Computed values

Compound & Symmetry & measured & Theory & Remark & Result \\
\hline
rhombohedral Cl2 Gd1 & R3m & - & HSE06+D3 & - & magnetic moment per atom 2.67 μ_B/atom \\
orthorhombic B4 Rh1 Ta3 & Pmmm & - & PBE & - & mass density 13.06 g/cc; signed distance to the hull of all other phases (positive above) 29 meV per atom; cohesive energy 7.59 eV atom⁻¹; density of states at the Fermi energy 0.55 per eV per atom \\
rhombohedral Ag1 F6 Nb1 & R$\bar{3}$ & - & r²SCAN & - & mass density 4.06 g/cc; cohesive energy 4.68 eV atom⁻¹ \\
rhombohedral Bi2 Hf3 S12 Sc2 & R3 & - & r2SCAN+rVV10 & - & volume 22.8 Å³/atom \\
tetragonal Be1 Cd1 O4 Si1 & I$\bar{4}$ & - & r²SCAN & - & magnetic moment per atom 0.00 μ_B/atom \\
monoclinic Cs1 H2 O7 Sc1 Si2 & P2$_1$ & - & r2SCAN+rVV10 & - & heat of formation -2.66 eV atom⁻¹ \\
monoclinic F1 Fe2 O4 Si1 & C2/m & - & r2SCAN+U & - & heat of formation -2.32 eV atom⁻¹ \\
monoclinic La2 Np1 O6 & C2/m & - & r²SCAN & - & heat of formation -3.51 eV atom⁻¹ \\
triclinic Fe3 O10 Rb2 U2 & P1 & - & r2SCAN+U & - & magnetic moment per atom 0.00 μ_B/atom \\
monoclinic Hf3 S3 Se2 Te1 & Cm & - & HSE06 & - & calculated energy gap 1.27 eV \\
monoclinic Fe2 S3 & Cc & - & r²SCAN & - & magnetic moment per atom 0.00 μ_B/atom \\
tetragonal Pd1 Re1 Ti2 & P4/mmm & - & PBE & - & heat of formation -0.55 eV atom⁻¹ \\
rhombohedral Ca1 La2 Ni2 & R$\bar{3}$m & - & r²SCAN & - & heat of formation -0.19 eV atom⁻¹ \\
tetragonal Co1 Cu1 F6 K1 & P4/nmm & - & r2SCAN+U & - & heat of formation -2.28 eV atom⁻¹ \\
trigonal B2 Ba1 O6 Si1 & P3$_2$ & - & r²SCAN & - & heat of formation -2.90 eV atom⁻¹ \\
rhombohedral Fe2 O4 Zn1 & R3m & Fe2 O4 Zn1 (Fd-3m): volume = 10.74 Å³/atom (diffraction) & PBE & - & volume 10.8 Å³/atom \\
orthorhombic C1 Si1 & Pbam & C1 Si1 (phase not stated): cohesive energy = 295 kcal/mol (four-coordinate structure); C1 Si1 (α, P63mc): density = 3.17 g/cm³ (ceramic, sintered with B and Al additions, about 99% dense) & PBE & - & mass density 3.11 g/cc; signed distance to the hull of all other phases (positive above) 54 meV per atom; cohesive energy 6.36 eV atom⁻¹ \\
orthorhombic Ba1 O4 Sb2 & Pccn & - & r2SCAN+rVV10 & - & magnetic moment per atom 0.00 μ_B/atom \\
trigonal Bi2 Se1 Te1 & P3m1 & - & r2SCAN+rVV10 & - & mass density 7.99 g/cc; signed distance to the hull of all other phases (positive above) 4 meV per atom; cohesive energy 2.88 eV atom⁻¹; density of states at the Fermi energy 0.035 per eV per atom \\
tetragonal As2 Cu2 Sr1 & I4/mmm & - & r²SCAN & - & mass density 6.40 g/cc; signed distance to the hull of all other phases (positive above) 10 meV per atom; cohesive energy 3.66 eV atom⁻¹; density of states at the Fermi energy 0.33 per eV per atom \\
Li8Cu3Sb4 & P-43m & - & r²SCAN & - & mass density 4.91 g/cc; signed distance to the hull of all other phases (positive above) 39 meV per atom; cohesive energy 2.79 eV atom⁻¹; density of states at the Fermi energy 0.16 per eV per atom \\
LiBeN & P213 & - & r²SCAN & - & heat of formation -0.95 eV atom⁻¹ \\
tetragonal O6 Os1 Re1 & P4/mmm & - & r²SCAN & - & maximum atomic magnetic moment μ$_{max}$ 0.16 μ_B; μ_0M_s 0.00 T; magnitude of the spin polarisation of the Fermi-level density of states 0.0 %; energy change from FM to the most stable non-FM ordering -4 meV per magnetic atom \\
hexagonal Al3 Fe1 Sc3 Si2 & P$\bar{6}$2m & - & r²SCAN & - & volume 16.6 Å³/atom \\
CrTiS2 & P21/m & - & r²SCAN & - & heat of formation -1.23 eV atom⁻¹ \\
tetragonal Ba1 Ge2 Pd2 & I4/mmm & - & r²SCAN & - & mass density 7.35 g/cc; signed distance to the hull of all other phases (positive above) 13 meV per atom; cohesive energy 4.28 eV atom⁻¹; density of states at the Fermi energy 0.55 per eV per atom \\
hexagonal B4 Ir9 Sn5 & P$\bar{6}$2m & - & PBE & - & magnetic moment per atom 0.00 μ_B/atom \\
cubic Be1 Mn1 & Pm$\bar{3}$m & - & r²SCAN & - & volume 10.1 Å³/atom \\
orthorhombic Ga9 Pt2 Y3 & Immm & - & r²SCAN & - & mass density 8.33 g/cc; cohesive energy 4.28 eV atom⁻¹; density of states at the Fermi energy 0.28 per eV per atom \\
Hf3Os2Ir & P-3m1 & - & r²SCAN & - & magnetic moment per atom 0.10 μ_B/atom \\
triclinic F6 Li3 Ni1 & P1 & - & r2SCAN+U & the magnetic order is undecided & magnetic moment per atom 0.10 μ_B/atom \\
CsMgSb & P4/nmm & - & PBE & - & calculated energy gap 0.85 eV \\